Simulation summary

Task: estimate the MACE-MPA-0 (machine-learned potential) result for Zn<sub>2</sub>GaAl<sub>3</sub>O<sub>8</sub> (Cm) (-1.5% biaxial strain in the (010) plane).
Answer: mean atomic volume 10.2 Å³ per atom

Task: estimate the GGA-PBE result for chromium monosilicide (P6<sub>3</sub>/mmc) (spins alternating (11-20) planes).
Answer: mean atomic volume 16.8 Å³ per atom
As measured, CrSi (P213) has a volume of 12.33 Å³/atom (diffraction).